First-principles data

As measured, BaCl2 (Fm-3m) at ambient pressure has a volume of 32.95 Å³/atom (diffraction). When cubic BaCl2 (Fm-3m) (at 6 GPa) is calculated with PET-MAD-S 1.6 (machine-learned potential), the average volume per atom is 28.8 Å^3/atom.